DFT (r2SCAN) run on La2ScTiO6(010) slab (P21/c), 8.5 Å thick layer finished: largest spin moment on one atom = 0.655 μB
HSE12s run on Ba2CaFeO6 (Fm-3m) finished: largest spin moment on one atom = 2.934 μB
DFT (r2SCAN) run on Cs4RhO4 (I4/m), (100) surface, 12.9 Å film (remark: not the ground state) finished: largest spin moment on one atom = 1.474 μB
DFT (PBEsol) run on CsVS2O8 (P-3) finished: largest spin moment on one atom = 1.619 μB
DFT (r2SCAN) run on delafossite YCuO2 (R-3m), W_Cu, on 1 of 13 sublattice sites (remark: doubtful) finished: largest spin moment on one atom = 0.317 μB
AM05 run on BaFeTeO6 (P312) finished: largest spin moment on one atom = 1.742 μB
HSEsol run on beta-MgMoO4, Si_O (site 2 of 5), on 1 of 32 sublattice sites (remark: doubtful: differences from other cells or methods may come from unequal k-meshes, smearings or other settings) finished: largest spin moment on one atom = 0.430 μB
BLYP run on Cs2MnBr6(111) slab (Fm-3m), 12.2 Å thick layer finished: largest spin moment on one atom = 3.058 μB
r²SCAN-L run on Sr2ZrMnO6 (Fm-3m) (remark: not the ground state) finished: largest spin moment on one atom = 2.650 μB
vdW-DF run on Ba6Ni5O15 (R32) finished: largest spin moment on one atom = 1.489 μB
DFT (r2SCAN) run on CaNi2O5(100) slab (Pmmn), 7.2 Å thick layer finished: largest spin moment on one atom = 0.696 μB
DFT (PBEsol) run on Rb2RhCo2S4(110) slab (Fmmm), 9.8 Å thick layer finished: largest spin moment on one atom = 1.557 μB
PBEsol+U run on Fe2HfF8 (I-42m), (110) surface, 3.5 Å film finished: largest spin moment on one atom = 3.738 μB
r²SCAN+rVV10 run on V3O7 (Pmmn) finished: largest spin moment on one atom = 0.635 μB
MS1 run on MoInF6 (R-3) finished: largest spin moment on one atom = 2.600 μB
HLE17 run on FeAsO4 (C2) finished: largest spin moment on one atom = 3.972 μB; vs lab value: FeAsO4 (P21/c): ordered moment = 4.01 μB (for Fe, 4.2 K, time-of-flight neutron powder diffraction)
M06-SX run on Cs2Rb2RhO4 (Cm) finished: largest spin moment on one atom = 1.774 μB, median energy of the optical transitions = 8.484 eV
DFT (PBEsol) run on Cs2NiCl5(100) slab (I4mm), 18.0 Å thick layer finished: largest spin moment on one atom = 0.653 μB
DFT (PBEsol) run on Sc5Co4Sn(110) slab (P4/mmm), 8.7 Å thick layer (remark: doubtful) finished: largest spin moment on one atom = 0.141 μB
DFT-LDA run on UPd2Ge2(100) slab (I4/mmm), 4.1 Å thick layer (remark: not the ground state; doubtful: the result may have an error that comes from the set-up or the analysis) finished: largest spin moment on one atom = 2.216 μB
DFT (r2SCAN) run on V2TiO5(001) slab (Cmcm), 14.6 Å thick layer (remark: doubtful: the result may have an error that comes from the set-up or the analysis) finished: largest spin moment on one atom = 1.585 μB
hybrid DFT (HSE06) run on ZrTiMoO6 (P1) finished: largest spin moment on one atom = 1.651 μB
r²SCAN+rVV10 run on hexagonal perovskite CsVCl3(11-20) slab, 7.2 Å thick layer (remark: not the ground state) finished: largest spin moment on one atom = 2.596 μB
TASK run on Cs2MoF6 (P-3m1), Ba_Cs, on 1 of 6 sublattice sites (remark: doubtful: the cell's symmetry or starting geometry may have kept it from a lower structure) finished: largest spin moment on one atom = 2.123 μB
hybrid DFT (HSE06) run on CdI2-type CoBr2 finished: largest spin moment on one atom = 2.651 μB; vs lab value: ordered moment = 2.8 μB (for Co, neutron diffraction)
PBEsol+D3 run on rock-salt NdP(001) slab, 5.8 Å thick layer (remark: doubtful: the run may have ended in a false, metastable or unconverged electronic or spin state) finished: largest spin moment on one atom = 3.461 μB
HISS run on AgCuF6 (R-3) finished: largest spin moment on one atom = 1.321 μB
HSE03 run on VSnO2(11-20) slab (R-3m), 7.6 Å thick layer finished: largest spin moment on one atom = 2.090 μB
r²SCAN+SOC run on CrFeSi(110) slab (F-43m), 5.6 Å thick layer (remark: doubtful) finished: largest spin moment on one atom = 2.941 μB, largest orbital moment on one atom, in size = 0.025 μB
DFT (r2SCAN) run on Ag2Cu2TeO6, (010) surface slab, ≈9-Å-thick layer with the outermost Cu substituted by Co, indices in the ordered crystal's lattice basis finished: largest spin moment on one atom = 2.589 μB
DFT (r2SCAN) run on NaSrVF6 (P312) finished: largest spin moment on one atom = 1.650 μB
rev-vdW-DF2+U run on VH4O2Cl2 (C2/m) (remark: not the ground state) finished: largest spin moment on one atom = 2.715 μB